DFT results

InAl2As3 (space group Imm2, orthorhombic)
functional: GGA-PBE
average volume per atom: 25.3 Å^3/atom

galena (PbS) (space group Fm-3m)
functional: LAK
computed minimum direct energy gap: 1.229 eV
experimental value: smallest direct gap 0.41 eV (rocksalt, 300 K, direct)

RhCuAl2 (space group P4/mmm, tetragonal)
functional: GGA-PBEsol
K0: 167 GPa

NaCl-type sodium bromide
functional: GGA-PBE
average volume per atom: 27.6 Å^3/atom
experimental value: volume 26.65 Å³/atom (305 K, diffraction)